{"formula": "Ba₂TiMnO₆", "sg": "Fm3̄m", "xc": "PBEsol", "remark": "not the ground state", "net magnetic moment [μB/atom]": 0.30}
{"formula": "Na₂BaFe₄F₁₂", "sg": "Cm", "xc": "PBE+U", "net magnetic moment [μB/atom]": 0.00}
{"formula": "IrCo2Ni", "sg": "P4/mmm", "case": "at 4 GPa", "xc": "PBEsol", "net magnetic moment [μB/atom]": 1.05}
{"formula": "CoPd", "sg": "Pm-3m", "expt.": "CoPd (phase not stated): saturation moment per atom = 1.16 μB", "xc": "SCAN", "net magnetic moment [μB/atom]": 1.20}
{"formula": "MnFe₂Ni₃", "sg": "Pmma", "xc": "LDA", "net magnetic moment [μB/atom]": 1.73}
{"formula": "Ni", "sg": "Fm-3m", "expt.": "saturation moment per atom = 0.6 μB (fcc)", "xc": "SCAN", "net magnetic moment [μB/atom]": 0.79}
{"formula": "BaCaMn₂O₆", "sg": "P4/mmm", "case": "+1% biaxial strain in the (001) plane", "xc": "PBE", "remark": "not the ground state", "net magnetic moment [μB/atom]": 0.60}
{"formula": "MgMnSSe", "sg": "R3m", "xc": "PBEsol", "remark": "not the ground state", "net magnetic moment [μB/atom]": 1.25}
{"formula": "BaMn2As2", "sg": "I4/mmm", "case": "+3% biaxial strain in the (110) plane", "xc": "r²SCAN", "net magnetic moment [μB/atom]": 0.00}
{"formula": "LiFeS2O8", "sg": "C2/m", "case": "at 2 GPa", "xc": "PBE+U", "net magnetic moment [μB/atom]": 0.42}
{"formula": "MnHfO₃", "sg": "R3c", "xc": "PBEsol+U", "net magnetic moment [μB/atom]": 0.00}
{"formula": "cubic perovskite SrCoO₃", "sg": "Pm3̄m", "expt.": "saturation moment per atom = 0.5 μB (cubic perovskite)", "xc": "PBEsol", "net magnetic moment [μB/atom]": 0.51}
{"formula": "CoPt₂Ni", "sg": "P3m1", "case": "+1.5% biaxial strain in the (0001) plane", "xc": "LDA", "net magnetic moment [μB/atom]": 0.81}
{"formula": "VSnSe₄", "sg": "P2/m", "case": "+1.2% uniaxial strain along [001]", "xc": "LDA", "net magnetic moment [μB/atom]": 0.09}
{"formula": "Sr2RuGeO6", "sg": "I4/m", "xc": "PBEsol", "net magnetic moment [μB/atom]": 0.20}
{"formula": "NaV₂O₅", "sg": "Pmmn", "case": "started as Pmmn", "xc": "PBE", "net magnetic moment [μB/atom]": 0.12}
{"formula": "VNiSi", "sg": "F4̄3m", "xc": "LDA", "net magnetic moment [μB/atom]": 0.26}
{"formula": "WCo2", "sg": "P-3m1", "case": "on the lattice of WMo2", "xc": "PW91", "net magnetic moment [μB/atom]": 0.76}
{"formula": "CsVMo₂O₈", "sg": "P3̄m1", "case": "at 2 GPa", "xc": "PW91", "net magnetic moment [μB/atom]": 0.17}
{"formula": "Na₃Ag₂CoO₄", "sg": "Pmn2₁", "xc": "r²SCAN", "net magnetic moment [μB/atom]": 0.00}
{"formula": "EuSiN₂", "sg": "P3m1", "xc": "HSEsol", "net magnetic moment [μB/atom]": 1.75}
{"formula": "Pb2ZnV2O8", "sg": "Cmce", "xc": "PBE+U", "net magnetic moment [μB/atom]": 0.00}
{"formula": "MnS", "sg": "Fm3̄m", "case": "at 2 GPa", "xc": "r²SCAN", "net magnetic moment [μB/atom]": 2.30}
{"formula": "HfNb₂TiO₈", "sg": "Cmm2", "case": "+3% biaxial strain in the (010) plane", "xc": "PBEsol", "net magnetic moment [μB/atom]": 0.16}
{"formula": "Co₂Ni", "sg": "P4/nmm", "xc": "LDA", "net magnetic moment [μB/atom]": 1.23}
{"formula": "MnFePBr", "case": "sheet", "xc": "PBEsol", "net magnetic moment [μB/atom]": 0.92}
{"formula": "Mn₆ZnGeC₂", "sg": "P4/mmm", "xc": "PBE", "net magnetic moment [μB/atom]": 0.83}
{"formula": "FeCoPtNi", "sg": "Pmmm", "expt.": "FeCoPtNi (alloy, Fm-3m): saturation moment per atom = 1.452 μB (50 K, isothermal magnetization)", "xc": "r²SCAN", "net magnetic moment [μB/atom]": 1.48}
{"formula": "PbVGe2", "sg": "R3m", "xc": "PBE", "remark": "not the ground state", "net magnetic moment [μB/atom]": 0.58}
{"formula": "cubic perovskite SrRuO₃", "expt.": "SrRuO3 (GdFeO3-type orthorhombic perovskite, Pnma): saturation moment per atom = 0.32 μB (approximate)", "xc": "WC", "remark": "doubtful", "net magnetic moment [μB/atom]": 0.29}
{"formula": "MoReTe₄", "sg": "P6̄m2", "xc": "rVV10", "net magnetic moment [μB/atom]": 0.08}
{"formula": "Mo₂ReS₆", "sg": "P3m1", "case": "at 2 GPa", "xc": "r²SCAN+rVV10", "remark": "doubtful", "net magnetic moment [μB/atom]": 0.10}